| formula | symmetry | case | method | remark | result | experimental value |
|---|---|---|---|---|---|---|
| SnO2 | P63mc | +3% biaxial strain in the (0001) plane | PBE+D3(BJ) | - | cell parameter a 3.329 angstrom; c-axis lattice parameter 8.376 angstrom; D_calc 6.228 g/cm³; average nearest-neighbor distance 2.144 angstrom; shortest Sn–neighbor distance in the first coordination shell 2.140 angstrom; longest Sn bond length in the first coordination shell 2.152 angstrom | unstrained SnO2 (P42/mnm): density 6.99 g/cm³ |
| fluorite-type PtAl2 | Fm-3m | +2% biaxial strain in the (001) plane, other dimensions held | r²SCAN | - | mean density of states in a window of roughly ±0.2 eV centred on E_F 0.389 states/eV per atom; average band velocity magnitude at E_F 10.21 10⁵ m/s | - |
| CCr4N3 | Pm-3m | - | MACE-MPA-0 (machine-learned potential) | not the ground state | ΔE_f -0.33 eV/atom | - |
| FeRe3Si4 | R3 | - | optB88-vdW | doubtful: it includes the strain energy of another functional's geometry | ΔE_f -0.22 eV/atom | - |
| ordered Ge1.5Si1.5N4 | C2 | - | GGA-PBEsol | - | V/N 10.4 Å³ per atom | - |
| Mo3S7TaTe | Cm | -1.5% biaxial strain in (100), no Poisson relaxation | r2SCAN+rVV10 | - | calculated energy band gap 0.00 eV | - |
| CsAu3Se2 | P-3m1 | -1.5% biaxial strain in the (10-10) plane | r²SCAN | - | strain-induced change in total energy 0.617 meV atom⁻¹; half-trace of the in-plane stress tensor (compression negative) -0.217 GPa | - |
| Br2GeIRb | P4/mmm | under an applied pressure of 2 GPa | PET-MAD-S 1.6 (machine-learned potential) | - | V/N 33.3 Å³ per atom | - |
| Pd2Ni2SiGe3 | Pm | - | GGA-PBE | - | mean density of states in a window of roughly ±0.2 eV centred on E_F 0.327 states/eV per atom | - |
| RbK5Br6 | C2/m | - | PBE+D3(BJ) | - | V/N 36.2 Å³ per atom | - |
| Cu3Pt | Pm-3m | - | EAM (force field) | - | V/N 11.8 Å³ per atom | - |
| hexagonal Cl3La | P6_3/m | +2.4% biaxial strain parallel to (0001) | GGA-PBE | - | static ε_r 10.4 | unstrained Cl3La (hexagonal, P63/m): static permittivity 9.66 (single crystal, along c, 293 K, IR reststrahlen reflection fit) |
| InS | P6_3/mmc | - | LDA | - | ΔE_f -0.63 eV/atom | InS (Pnnm): formation enthalpy -138.1 kJ/mol (298.15 K) |
| CdGa2HfO6 | P-3m1 | - | PBE+D3(BJ) | - | D_calc 7.318 g/cm³; average nearest-neighbor distance 1.980 angstrom; cell parameter a 3.441 angstrom; c-axis lattice parameter 11.65 angstrom; avg. NN distance at the Hf site (6 neighbors) 2.135 angstrom | - |
| ordered Ga0.75In0.25P | R3m | - | LDA | - | effective mass of electrons 0.11 m_0 | - |
| ordered MoSSe0.75Te0.25 | P3m1 | - | GFN1-xTB (tight binding) | doubtful: it relaxed to a cell whose proportions differ from the given one's by over 8% | V/N 18.9 Å³ per atom | - |
| ordered Ge0.125Si0.875 | R3 | +2.4% biaxial strain parallel to (0001) | GGA-PBEsol | - | lattice strain perpendicular to the (0001) planes -1.393 % | - |
| HfSiTe | P4/nmm | - | r²SCAN | - | mean density of states in a window of roughly ±0.2 eV centred on E_F 0.140 states/eV per atom | - |
| Co4TiW | F-43m | - | PET-OMat-S (machine-learned potential) | without LO-TO splitting | highest phonon wavenumber at q = 0 (without LO–TO splitting) 382 cm^-1 | - |
| wurtzite BN | - | +1.5% [0001] uniaxial strain | non-SCC DFTB (tight binding) | - | V/N 6.5 Å³ per atom | unstrained BN (F-43m): volume 5.91 Å³/atom (diffraction) |
| Cs2TeCl6 | Fm-3m | on the lattice of Rb2TeCl6 | PET-OMAD-S (machine-learned potential) | - | min. optical phonon freq. at Γ (imag. as negative) 49.41 cm^-1 | - |
| ordered CdS0.75Se0.25 | P3m1 | - | r2SCAN+D4 | - | V/N 25.9 Å³ per atom | - |
| ordered Cd0.5Zn0.5Te | R3m | -2.25% biaxial strain parallel to (0001) | GGA-PBEsol | without LO-TO splitting | highest phonon wavenumber at q = 0 (without LO–TO splitting) 187 cm^-1 | - |
| ordered InP0.25As0.25Sb0.5 | R3m | +1% biaxial strain parallel to (0001) | GGA-PBE | - | V/N 33.1 Å³ per atom | - |
| MgCr4O8 | F-43m | spins alternating (001) planes | AM05 | - | largest local magnetic moment (spin contribution) 2.316 Bohr magnetons | - |
| AgCu5Sb2 | Amm2 | - | GGA-PBE | - | ΔE_f 0.09 eV/atom | - |
| CaLi2O4Si | P3_121 | -1.2% [0001] uniaxial strain | rigid-ion Morse (force field) | - | V/N 11.1 Å³ per atom | unstrained CaLi2O4Si (I-42m): volume 10.33 Å³/atom (diffraction) |
| CsCl-type AgMg | - | - | GGA-PBEsol | - | cell parameter a 3.282 angstrom; D_calc 6.206 g/cm³; average nearest-neighbor distance 2.843 angstrom | a = 3.302 Å (diffraction), density 6.042 g/cm³ (single crystal, 298 K) |
| Al5Co | P4/mmm | - | LDA | - | mean density of states in a window of roughly ±0.2 eV centred on E_F 0.446 states/eV per atom | - |
| Cs2F6InSc | Fm-3m | - | PET-MAD-S 1.6 (machine-learned potential) | - | ΔE_f -3.33 eV/atom | - |
| ordered Cd0.25Zn0.75O | Pm | -1% [010] uniaxial strain | HSE06@PBE | - | calculated min. direct gap 1.940 eV | Cd0.25Zn0.75O (alloy, P63mc): band gap 2.46 eV (film, near-band-edge luminescence) |
| RhRu | R-3m | - | GGA-PBEsol | - | D_calc 12.63 g/cm³; average nearest-neighbor distance 2.662 angstrom; cell parameter a 2.662 angstrom; c-axis lattice parameter 13.11 angstrom; avg. NN distance at the Rh site (12 neighbors) 2.666 angstrom | - |